1. Mg3Zn8Sn in P3m1, neutral Sn-on-Mg antisite (next to 3 Mg, 1 Sn and 12 Zn), 36-atom cell: r2SCAN meta-GGA density of states within about 0.4 eV of the Fermi energy 0.280 states/eV per atom
2. Co5Ge3 in P63/mcm, (10-11) surface, 9.3 Å film: r2SCAN+rVV10 calculated band gap 0.00 eV
3. Zn3MgSSe3 in Cm, monoclinic, (010) slab, thickness t = 6.0 Å: r2SCAN meta-GGA ionization energy 6.21 eV
4. NiVGe in Pnma, orthorhombic, (010) slab, thickness t = 5.4 Å: DFT (PBEsol) (remark: doubtful) net magnetization 0.27 μ_B/atom
5. TiZnBaSe4 in P4/nbm, tetragonal: GLLB-SC hole effective mass (harmonic mean over directions) 0.798 mₑ
6. Bi2InSc3O4 in Amm2, orthorhombic: MACE-MPA-0 (machine-learned potential) maximum phonon frequency at Γ (simulation cell) 654.3 cm^-1
7. In2Se5 in Cc, monoclinic: PET-MAD-S 1.6+D3(BJ) (machine-learned potential) ΔH_f -0.47 eV per atom
8. Ga2Mg3O6 in R3m, rhombohedral: r2SCAN meta-GGA lattice constant a 3.215 Å, c lattice constant 40.66 Å
9. Ga2In2B4As5P3 in P1, triclinic: MACE-MPA-0+D3(BJ) (machine-learned potential) compression modulus 83 GPa
10. BiIn2Ti5 in I4/mmm, tetragonal, (100) slab, thickness t = 8.4 Å: HISS calculated band gap 0.00 eV
11. Zr8C3N4O in R-3m, Si substituting for C, 1 in 6: HISS density of states within about 0.4 eV of the Fermi energy 0.222 states/eV per atom
12. Al4GaScN6 in P3m1, trigonal, neutral V_Al center (site 3 of 4), 36 atoms per supercell, pure elements as reference: HSE06 hybrid DFT energy of formation 9.70 eV
13. Mo2Nb2S5Se3 in P1, triclinic, Sb_Se center (site 1 of 3), 1-in-6 replacement: HSE06+D3(BJ) (remark: doubtful: the cells may differ in a second way, such as a distortion that only some of them made, so their differences needn't come from the stated change) density of states within about 0.4 eV of the Fermi energy 0.330 states/eV per atom
14. AgAlGeSe4 in I-4, Cl substituting for Se, 1 in 20: r2SCAN meta-GGA substitution energy E_sub -0.09 eV
15. LuRe2 in P63/mmc, (10-10) surface, 9.2 Å film: PET-OMat-S (machine-learned potential) specific surface energy 2.22 J/m2
16. Ir4CaSi2 in P4_2/mnm, tetragonal, neutral V_Ir center, supercell of 28 atoms: HSE06 hybrid DFT density of states within about 0.4 eV of the Fermi energy 0.377 states/eV per atom
17. UCo2Ge2 in I4/mmm: DFT (PBEsol) density of states within about 0.4 eV of the Fermi energy 1.716 states/eV per atom, spin polarisation of the electronic states near the Fermi level 57.53 %, largest local magnetic moment (spin contribution) 1.534 Bohr magnetons
18. CoSc in Pm-3m, cubic, (110) slab, thickness t = 6.5 Å: DFT (PBEsol) (remark: doubtful) net magnetization 0.02 μ_B/atom
19. inverse spinel Fe2NiO4 in Imma, orthorhombic, Co_Ni center, 1-in-4 replacement: DFT (PBEsol) (remark: doubtful) substitution energy E_sub -0.17 eV
20. MgPt2Al in I4/mmm, (100) surface, 6.1 Å film: HSE06 hybrid DFT density of states within about 0.2 eV of the Fermi energy 0.330 states/eV per atom
21. In3SbTe2 in Immm, orthorhombic: MACE-MPA-0 (machine-learned potential) ΔH_f -0.23 eV per atom
22. ordered Cs0.25Rb0.75Au in R-3m, rhombohedral: PET-OMat-S (machine-learned potential) elastic constant C44 7.03 GPa, Poisson's ratio (Voigt–Reuss–Hill average) 0.255, polycrystalline P-wave velocity 1.807 km/s, isotropic aggregate V_S 1.036 km/s, θ_D^el 101.7 K
23. Al2InAs3 in Pmn2_1, orthorhombic, (100) slab, thickness t = 12.3 Å: HSE06 hybrid DFT specific surface energy 0.68 J/m2
24. Au2RbAsS4 in I222, orthorhombic, P_As center, 1-in-4 replacement: BEEF-vdW calculated largest energy gap near the Fermi level 1.305 eV, calculated energy separation between the highest filled and lowest empty states 1.305 eV
25. Ir4Mn in I4/m, tetragonal, (001) slab, thickness t = 5.7 Å: DFT (PBEsol) (remark: not the ground state) specific surface energy 3.22 J/m2
26. Sc3RhCo2 in P4/mmm, (101) surface, 5.9 Å film: MACE-MPA-0 (machine-learned potential) specific surface energy 1.92 J/m2
27. KIBr2 in R-3m: DFT (PBEsol) (remark: without LO-TO splitting) ω_max(Γ) 164 cm^-1
28. Bi2Te3 in Cm, monoclinic: GFN1-xTB (tight binding) average volume per atom 30.1 Å3/atom [lab value: Bi2Te3 (R-3m): volume = 33.95 Å³/atom (diffraction)]
29. Ga3Ag4MgSr2 in P-4m2, tetragonal, neutral V_Ga center (4-fold site), 30 atoms per supercell, pure elements as reference: r2SCAN meta-GGA energy of formation 1.36 eV
30. Sr3Li4Si2N6 in C2/m, monoclinic, neutral V_Si center, supercell of 45 atoms: DFT (PBEsol) (remark: doubtful: the moment doesn't fit the electron count, so bands are partly filled on this k-mesh) M_tot per cell 3.511 Bohr magnetons, largest local magnetic moment (spin contribution) 0.702 Bohr magnetons
31. Bi2InS4Cl in C2/m, (010) surface, 3.9 Å film: r2SCAN meta-GGA calculated band gap 2.69 eV
32. BaZn2GeSi in I4mm: HSE06 hybrid DFT density of states within about 0.4 eV of the Fermi energy 0.141 states/eV per atom